DFT results

Pd8Au (I4/mmm) by EAM (force field) -> volume 15.0 Å³/atom
CoGa₃Ge₂La₃ (P6̄2m) by r2SCAN meta-GGA -> volume 22.1 Å³/atom
CdCu₆Ga₂Mg₃ (P3m1) by r2SCAN meta-GGA -> volume 14.6 Å³/atom
Ag₂AuInSn (Fmm2) by DFT (PBEsol) -> volume 20.2 Å³/atom
Cd₂Hg₃S₂Se₂Te (Pm) by mBEEF -> volume 29.2 Å³/atom
CdMgS₂SeZn (Cc) by DFT (PBEsol) -> volume 23.1 Å³/atom
Ni₄PdSc₅ (P4/mmm) by SevenNet-0 (machine-learned potential) -> volume 16.3 Å³/atom
Hf2PdSi2 (C2/m) by DFT (PBEsol) -> volume 16.3 Å³/atom
AsBa₃BiS₈ (P3m1) by MS1 -> volume 29.4 Å³/atom
Bi₄Ni (P4/nbm) by SevenNet-0 (machine-learned potential) -> volume 28.7 Å³/atom
Ba3MoO6 (C2/m) by PET-OMat-S (machine-learned potential) -> volume 17.5 Å³/atom
MoO₄Sr (I4₁/amd) by MACE-MPA-0 (machine-learned potential) -> volume 17.6 Å³/atom; vs observed: MoO4Sr (I41/a): volume 14.55 Å³/atom (diffraction)
AgAlO₂ (I4̄2d) by MACE-MPA-0 (machine-learned potential) -> volume 13.2 Å³/atom; vs observed: AgAlO2 (P63/mmc): volume 11.09 Å³/atom (diffraction)
Bi₂Ir (C2/m) by DFT (PBEsol) -> volume 25.2 Å³/atom
MoPd₃Se₈ (R3̄) by r2SCAN meta-GGA (remark: doubtful: a missing or small moment may come from starting with too little spin, or none) -> volume 19.9 Å³/atom
Cu₂LaS₂Te₂Y (Pc) by DFT (PBEsol) -> volume 21.7 Å³/atom
CoPd2GeSb7 (P1) by PET-OMat-S (machine-learned potential) -> volume 23.4 Å³/atom
Au₂Co₃Cu₂Sc₂ (Fmm2) by MACE-MPA-0 (machine-learned potential) -> volume 14.7 Å³/atom
LaO₈Sr₂Y (Cm) by SevenNet-l3i5 (machine-learned potential) -> volume 16.0 Å³/atom
Al₁₀Co₈CuIr (P2/m) by r2SCAN meta-GGA -> volume 11.7 Å³/atom
Al₅As₂N₃ (C2) by HSE06 hybrid DFT -> volume 14.2 Å³/atom
HfS₄Se₈Sn₂Zr₃ (Cm) by r2SCAN+D3(BJ) -> volume 24.6 Å³/atom
Ge₃Ni₂O₈ (C2/m) by r2SCAN+rVV10 -> volume 10.0 Å³/atom
Br₂Cl₄TeTl₂ (I4/m) by DFT (PBEsol) -> volume 29.3 Å³/atom
AcKSeTe (R3m) by DFT (PBEsol) -> volume 36.7 Å³/atom
AgBr₅ClCsRu (P1) by DFT (PBEsol) -> volume 34.9 Å³/atom
BiP₃Rh₄S₄ (R3) by DFT (PBEsol) -> volume 15.9 Å³/atom
HfBi2 (P4/nmm) by r2SCAN meta-GGA -> volume 27.1 Å³/atom
Li₃O₄Ta (Pmn2₁) by DFT (PBEsol) -> volume 11.1 Å³/atom; vs observed: Li3O4Ta (C2/c): volume 9.39 Å³/atom (diffraction)
Mg2ZrTiNi4Bi4 (I-4) by DFT (PBEsol) -> volume 19.2 Å³/atom
AgAuGe₂La (I4̄m2) by DFT (PBEsol) -> volume 20.2 Å³/atom
CdIn₂La₂Mg₂Zn (P4̄m2) by r2SCAN meta-GGA -> volume 25.3 Å³/atom